{"formula": "PuRh3", "sg": "Pm-3m", "xc": "rVV10", "volume [Å³ per atom]": 16.5, "lab value": "volume = 16.51 Å³/atom (diffraction)"}
{"formula": "ordered GeS0.6Se0.4", "sg": "Immm, no. 71", "xc": "DFT (PBEsol)", "remark": "without LO-TO splitting", "highest optical phonon frequency at Γ [cm-1]": 232}